Computed values

Compound  Space group  Case  Functional  Remark  Result  observed
monoclinic sodium hydroxide  -  +3% uniaxial strain along [010], other dimensions held  GGA-PBEsol  -  average nearest-neighbour interatomic distance 1.424 Å; minimum first-shell coordination distance d_min of Na 2.306 Å; longest Na–neighbour distance in the first coordination sphere 2.791 Å  -
cubic strontium copper tungstate (Sr₂CuWO₆)  Fm3̄m  at 2 GPa  GGA-PBE  -  density of states within about 0.2 eV of the Fermi energy 0.197 states/eV per atom; spin polarization P close to the Fermi level -96.22 %; maximum spin magnetic moment on a single atom 0.636 μ_B  Sr2CuWO6 (I4/m) at ambient pressure: ordered moment 0.57 μB (for Cu, 3 K, high-flux neutron powder diffraction)
tetragonal WTiTe₈  P422  -1.2% biaxial strain in the (001) plane  GGA-PBEsol  -  calculated band-gap energy 0.00 eV  -
LiIn5Se8  F-43m  -  r²SCAN  doubtful: the gap is so narrow that the bands may be inverted  directional harmonic mean hole mass ⟨1/m_h*⟩⁻¹ 0.817 mₑ  -
orthorhombic CoFe₂Mn  Cmmm  +4.5% biaxial strain in the (100) plane  GGA-PBEsol  -  atomic volume 11.3 Å³/atom  -
cubic Ag₃Hg  Pm3̄m  -  GGA-PBE  -  compression modulus 81 GPa  -
CrAuO2  R-3m  at 10 GPa  GGA-PBE  -  maximum spin magnetic moment on a single atom 2.726 μ_B  -
orthorhombic VNb  Cmmm  +2.4% biaxial strain in the (010) plane  GGA-PBE  -  a 3.286 Å; cell length b 4.496 Å; c-axis length 4.376 Å; crystal density 7.391 g/cm3; average nearest-neighbour interatomic distance 2.736 Å; minimum first-shell coordination distance d_min of Nb 2.736 Å  -
orthorhombic AgY  Cmcm  -  GGA-PBEsol  -  frequency of the lowest Γ-point optical mode (negative values denote imaginary frequencies) 91.51 cm^-1  -
orthorhombic Ge₄SSe₃  Imma  -  SevenNet-l3i5 (machine-learned potential)  without LO-TO splitting  highest-frequency Γ mode without LO–TO splitting 238 cm^-1  -
Fe3Co2Pd5  C2/m  -  DFT-LDA  -  density of states within about 0.2 eV of the Fermi energy 1.002 states/eV per atom; spin polarization P close to the Fermi level -71.67 %; maximum spin magnetic moment on a single atom 2.952 μ_B  -
Na3AlSiSe  Ima2  -  GGA-PBEsol  -  calculated minimum direct band gap 0.925 eV  -
trigonal AlGaInP₃  P3m1  -  PET-MAD-S 1.6 (machine-learned potential)  -  compression modulus 73 GPa  -
AuAgZn2  Fm-3m  -  GGA-PBEsol  -  compression modulus 130 GPa  -
PbCdSSe  Pmm2  -  PBE0@PBE  -  calculated minimum direct band gap 2.582 eV  -
trigonal SnGeSe₄  P3̄m1  +4.5% shear strain between [0001] and [1-100]  PBE+D3(BJ)  -  density of states within about 0.4 eV of the Fermi energy 0.261 states/eV per atom; strain energy 0.260 meV/atom; τ 0.159 GPa  -
cubic zinc sulfide (ZnS)  Fm3̄m  at 12 GPa  PET-MAD-S 1.6 (machine-learned potential)  -  H − H(R3m) 87.91 meV/atom  -
hexagonal Mo₃TaSe₈  P6̄m2  +1.6% biaxial strain in the (0001) plane, other dimensions held  PBE+D3(BJ)  -  strain energy 6.492 meV/atom; mean biaxial stress (tension positive) 3.320 GPa  -
cubic tungsten trioxide  -  +3% biaxial strain in the (001) plane  GGA-PBE  -  atomic volume 14.8 Å³/atom  unstrained WO3 (P21/c): volume 13.24 Å³/atom (diffraction)
tetragonal Co₂RbCsF₈  P4/nmm  -  PBE+U  -  maximum spin magnetic moment on a single atom 3.230 μ_B  -
monoclinic Nb₂AsP  Cm  -  r²SCAN+rVV10  doubtful: it includes the strain energy of another functional's geometry  ΔE vs. Cc order 4.774 meV/atom  -
Mo2Cr2CN3  P3m1  +1% biaxial strain in the (10-10) plane  GGA-PBE  doubtful  atomic volume 9.4 Å³/atom  -
orthorhombic Au₈S  Immm  -  AM05  doubtful: it includes the strain energy of another functional's geometry  formation enthalpy 0.29 eV per atom  -
hexagonal beryllium silicon nitride (BeSiN₂)  P6̄m2  -  rev-vdW-DF2  -  formation enthalpy -0.29 eV per atom  -
LaRh3Co3Sn4  P-6m2  -  GGA-PBE  -  calculated gap between occupied and unoccupied bands at the sampled k-points (may overestimate the band gap, reported as 0 below 0.1 eV) 0.00 eV  -
rock-salt sodium fluoride  -  +1% biaxial strain in the (111) plane  PET-OMat-S+D3(BJ) (machine-learned potential)  -  strain energy 0.646 meV/atom; mean biaxial stress (tension positive) 0.853 GPa  -
tetragonal HfFe₂SrO₆  P4/mmm  -  MACE-MPA-0 (machine-learned potential)  -  atomic volume 11.5 Å³/atom  -
tetragonal FeTiBa₂O₆  P4/mmm  on the lattice of Sr2TiFeO6  WC  -  net magnetic moment μ 0.33 Bohr magnetons per atom  -
monoclinic aluminum sulfide (Al₂S₃)  Cc  -  MACE-MPA-0+D3(BJ) (machine-learned potential)  -  atomic volume 21.2 Å³/atom  -
trigonal MoWTe₄  P3̄m1  +1.5% biaxial strain in the (0001) plane, other dimensions held  HSE06@PBE  -  calculated minimum direct band gap 1.327 eV  -
InI  -  sheet  GGA-PBE  -  EA 2.75 eV  -
C15 yttrium dialuminide  -  on the lattice of LuAl2  r²SCAN  -  average nearest-neighbour interatomic distance 2.881 Å; mean distance d_avg of the 16 nearest atoms from the Y site 3.230 Å  -